First-principles data

Q: What does r2SCAN meta-GGA give for anosovite-type tritantalum pentanitride (-3% uniaxial strain along [001])?
A: The atomic volume is 12.6 Å^3/atom.
When unstrained Ta3N5 (Cmcm) is measured, the volume is 12.73 Å³/atom (diffraction).

Q: What does HISS give for CsCrAs2S7 (C2) (remark: not the ground state)?
A: The maximum site-projected spin moment is 2.978 μ_B.

Task: estimate the LAK result for ordered Mg0.2Zn0.8S0.6Se0.4 (R3m).
Answer: hole effective mass (harmonic mean over directions) 0.477 m_0

Task: estimate the MGGAC result for ordered Hf0.5Zr0.5Al2 (F-43m).
Answer: electronic DOS in a window of about ±0.2 eV centered on the Fermi energy 0.310 states/eV per atom